AgLaSeTe (No. 166); r2SCAN; theoretical band gap 1.79 eV
K3SeO4H (No. 215); HSE06; theoretical band gap 4.09 eV
ZnCu2GeSe2Te2 (No. 42), on the lattice of Cu2CdGeSe2Te2; HISS (remark: doubtful); theoretical band gap 0.46 eV
Sn3ZrS3Se5 (No. 156), on the lattice of TiSn3S3Se5; HSE06; theoretical band gap 1.04 eV
AlIn2YN4 (No. 25); HSE06; theoretical band gap 1.90 eV
ScAgS2 (P-3m1); PBE0; theoretical band gap 2.62 eV
AlGaO3 (No. 161); HSE06; theoretical band gap 5.88 eV; vs measured: AlGaO3 (alloy, R-3c): band gap 6.45 eV (film, XPS energy-loss onset)
ordered Hf0.5Zr0.5Zn (No. 225); vdW-DF-cx; theoretical band gap 0.00 eV